First-principles data

In experiments on LaS (Fm-3m), the volume is 24.24 Å³/atom (diffraction). DFT (PBEsol) gives rock salt LaS (space group Fm3̄m) a V/N of 24.5 Å³/atom.
Experiment gives AlCu (C2/m) a volume of 14.03 Å³/atom (diffraction). SevenNet-0 (machine-learned potential) predicts that triclinic AlCu (space group P1̄) has a V/N of 14.0 Å³/atom.
When MnO2 (P42/mnm) is measured, the ordered moment is 2.34 μB (for Mn). DFT (PBEsol) predicts that beta-MnO₂ (space group P4₂/mnm) (remark: not the ground state) has a largest atomic spin magnetic moment of 2.633 Bohr magnetons and an energy relative to the Fd3̄m phase of -52.83 meV atom⁻¹.
DFT (PBEsol) predicts that InGaSe2 (space group I222) has a V/N of 24.3 Å³/atom.
DFT (PBEsol) gives tetragonal LaFeZn₂ (space group P4/mmm) (remark: not the ground state) a Fermi velocity averaged over the Fermi surface of 2.358 10⁵ m/s, a spin polarization P close to the Fermi level of -49.47 % and a largest atomic spin magnetic moment of 2.340 Bohr magnetons.
DFT (PBE) gives monoclinic Ta₂NbMoC₄ (space group Cm) (+2.4% biaxial strain in the (001) plane) a theoretical bandgap energy of 0.00 eV.
DFT (PBEsol) predicts that VPtS4 (space group P-3m1) (on the lattice of SnPtS4) has a magnetization M of 0.18 μB per atom.
DFT (PBE) gives MoReS3Se (space group P3m1) an electronic density of states near the Fermi level (within about 0.2 eV) of 0.483 states/eV per atom, a spin polarization P close to the Fermi level of 18.56 % and a largest atomic spin magnetic moment of 0.449 Bohr magnetons.
SCAN gives tetragonal TiNbO₄ (space group I4̄m2) a magnetization M of 0.11 μB per atom.
Experimentally, LaAlO3 (R-3c) has a band gap of 5.6 eV (single crystal, optical measurement). HSE06@PBE gives LaAlO3 (space group Imma) a theoretical bandgap energy of 5.47 eV.
DFT (PBEsol) gives trigonal ordered ZnS₀.₅Se₀.₅ (space group P3m1) (+1% biaxial strain in the (0001) plane) a theoretical bandgap energy of 1.39 eV.
WC predicts that hexagonal VNb₅N₆ (space group P6̄m2) (-2% biaxial strain in the (11-20) plane) has a theoretical bandgap energy of 0.00 eV.